Computed values

At the DFT-HSE06 level, scheelite calcium wolframate (P = 6 GPa) shows a theoretical smallest direct gap of 5.789 eV.

According to TM, Zr4CO3 (#221) (remark: doubtful: the cell and its end members may not have kept one structure) has a ΔE_mix vs. Fm-3m ZrC and Fm-3m ZrO of -93.76 meV per atom.

According to optPBE-vdW, Ag2LaSrP2 (#164) has an E_form of -0.82 eV atom⁻¹.

According to optB88-vdW, Au2BaSi (#59) has an atomic volume of 25.3 Å³ per atom.

According to r²SCAN+SOC, Mn3Nb2Sc (#123) (P = 4 GPa) (remark: doubtful: the cells may be in different spin or electronic states, so their differences needn't come from the stated change) has a DOS near EF (about ±0.2 eV) of 0.936 states/eV per atom, a largest local magnetic moment (spin contribution) of 3.172 Bohr magnetons and a magnitude of the largest atomic orbital magnetic moment of 0.018 Bohr magnetons.

At the rMS-RPBEl level, Zn3MgS3Te (#38) shows an atomic volume of 23.2 Å³ per atom.

At the revTPSS level, Al4N3P (#8) (under +2.25% shear between [010] and [100]) shows a theoretical smallest direct gap of 0.408 eV.

According to vdW-DF-cx, zirconium disulphide (#166) has a lowest Γ-point phonon frequency excluding acoustic modes (imaginary reported as negative) of 154.0 cm-1.

At the DFT-HSE06 level, CoFe7N2 (#139) shows a DOS near EF (about ±0.2 eV) of 0.205 states/eV per atom, a near-EF spin polarization of -62.06 % and a largest local magnetic moment (spin contribution) of 3.192 Bohr magnetons.

According to rev-vdW-DF2, Pb2S3 (#166) has an atomic volume of 25.1 Å³ per atom.

According to DFT (LDA), AuYSr2O6 (#225) (remark: doubtful) has a hole effective mass (harmonic mean over directions) of 1.989 m₀.

At the DFT-r2SCAN level, Co2FeGa (P4/mmm) (on the lattice of Co2FeAl) (remark: without LO-TO splitting) shows a maximum zone-center phonon frequency (no LO-TO splitting) of 303 cm-1.

At the DFT-PBEsol level, LaNaTe2 (#166) shows a hole effective mass (harmonic mean over directions) of 0.789 m₀, a G_VRH of 16.13 GPa, an aggregate Young's modulus Y (VRH) of 40.82 GPa, an elastic stiffness constant C11 of 59.40 GPa and an elastic stiffness constant C12 of 18.14 GPa.

At the DFT-PBEsol level, Ti2HgI4 (C2/m) shows an atomic volume of 32.6 Å³ per atom.

At the DFT-HSE06 level, Cd2Pb2S3Te (#8) (uniaxial strain ∥ [010]: +1.6%) shows a lattice parameter along the a axis of 13.54 angstrom, a b lattice parameter of 4.102 angstrom, a lattice parameter c of 7.639 angstrom, a crystallographic density Dx of 6.793 g cm⁻³, a mean nearest-neighbor separation of 2.729 angstrom and a minimum first-shell distance around Te of 2.887 angstrom.

At the DFT (LDA) level, Sc4SeTe5 (R-3m) shows a theoretical VBM–CBM gap of 0.00 eV.

At the DFT-PBEsol level, ordered In0.5Al0.5Sb (#156) shows an E_form of -0.07 eV atom⁻¹.

According to DFT-PBEsol, zirconium monosilicide (#11) (remark: doubtful: it relaxed to a cell whose proportions differ from the given one's by over 8%) has a DOS near EF (about ±0.4 eV) of 0.335 states/eV per atom.

When CaBr2 (Pnnm) is measured, the volume is 32.74 Å³/atom (diffraction). According to DFT-PBEsol, rutile-type CaBr2 (P42/mnm) has an atomic volume of 32.8 Å³ per atom.

At the DFT-PBEsol level, TiZr4TaN6 (#99) shows an atomic volume of 11.2 Å³ per atom.

At the TASK level, HgCd3S3Te (#160) shows an average electron effective mass of 0.15 m₀.

According to PET-OMat-S (machine-learned potential), Rh3Ta2Y (#123) has an atomic volume of 17.9 Å³ per atom.

According to rVV10, ordered W0.25Mo0.75Se2 (#187) ([11-20] axis strained by +1.5%, remaining dimensions unchanged) has a strain energy of 2.370 meV per atom and an applied uniaxial stress (σ > 0 for tension) of 2.324 GPa.

In experiments on unstrained LiCoO2 (R-3m), a = 2.817, c = 14.059 Å (powder). In experiments on unstrained LiCoO2 (layered rhombohedral, R-3m), the density is 5.05 g/cm³. At the DFT-r2SCAN level, layered lithium cobalt dioxide (uniaxial strain ∥ [1-100]: +3.6%) shows a lattice parameter along the a axis of 2.880 angstrom, a lattice parameter c of 13.85 angstrom, a crystallographic density Dx of 5.014 g cm⁻³, a mean nearest-neighbor separation of 1.957 angstrom, a minimum first-shell distance around Co of 1.918 angstrom and a distance from cobalt to the furthest atom in its first coordination sphere of 1.944 angstrom.

At the optB86b-vdW level, IrRhHgGa (F-43m) shows a DOS near EF (about ±0.2 eV) of 0.373 states/eV per atom and a ⟨vF⟩ of 6.006 10⁵ m/s.

According to SOGGA, Au2LaSi2 (#139) has a DOS near EF (about ±0.2 eV) of 0.377 states/eV per atom.

According to RS-DDH, AlHg2KS4 (#23) (P = 1 GPa) has a theoretical VBM–CBM gap of 2.78 eV.

In experiments on SrO (Fm-3m), the volume is 14.99 Å³/atom (diffraction). At the M06-SX level, strontium monoxide (#194) shows an atomic volume of 20.7 Å³ per atom.

At the MACE-MPA-0 (machine-learned potential) level, Pb5SnSi4Ge2 (#8) shows an atomic volume of 30.1 Å³ per atom.

At the DFT-PBEsol level, Al2Ga3InSb6 (#25) shows a transverse sound velocity vt of the polycrystalline aggregate of 2.340 km s⁻¹ and a θD from the mean sound velocity of 250.0 K.

According to DSH, SiSe2O6 (P21/c) has a theoretical VBM–CBM gap of 8.00 eV.

According to DFT-PBEsol, Sc4SrBaS4Se4 (#21) (P = 4 GPa) has an atomic volume of 24.9 Å³ per atom.